First-principles data

mercury(II) molybdate in I4₁/a, tetragonal by r²SCAN+rVV10 => formation enthalpy -1.59 eV per atom
SbGaO₃ in P4mm, tetragonal by vdW-DF => computed Eg 1.22 eV
Lu₂Cu₂SrPbS₆ in Amm2, orthorhombic, [100] axis strained uniaxially by -0.75% by DFT-HSE06 => volume 21.1 Å3/atom
Sc₄SbTe₃S in Cm, monoclinic by DFT-PBEsol => volume 24.8 Å3/atom
In₃Ba₂SrAsSb₂ in Amm2, orthorhombic by DFT-r2SCAN (remark: doubtful) => volume 33.7 Å3/atom
ZrTa₂Fe₃ in P4/mmm, tetragonal, biaxially strained by +2.4% in the (001) plane by PET-OMat-S (machine-learned potential) => elastic strain energy 14.14 meV per atom, direction-averaged in-plane stress σip (positive for tension) 6.144 GPa
BaNiBi₂ in Cmcm, orthorhombic by DFT-r2SCAN => computed Eg 0.00 eV
MgRh₄Ga₃ in Cmmm, orthorhombic by PET-OMAD-S (machine-learned potential) => frequency of the lowest Γ-point optical mode (negative values denote imaginary frequencies) 122.9 1/cm
Ti₅Pb₃ in P6₃/mcm, hexagonal, [0001] axis strained uniaxially by +2.4% by DFT (LDA) => N(E) within ~0.4 eV of EF 1.148 states/eV per atom
Cs₃AuGe₄ in Pmmn, orthorhombic, biaxially strained by -1.2% in the (001) plane by MACE-MPA-0+D3(BJ) (machine-learned potential) => volume 35.3 Å3/atom; vs experimental value: unstrained Cs3AuGe4 (Pmmn): volume = 35.69 Å³/atom (diffraction)
NbAg3 in P4/nmm, -1.5% uniaxial strain along [001], other dimensions held by r²SCAN-L => N(E) within ~0.2 eV of EF 0.449 states/eV per atom
RePd₅ in Cmmm, orthorhombic by MACE-MPA-0 (machine-learned potential) => formation enthalpy 0.07 eV per atom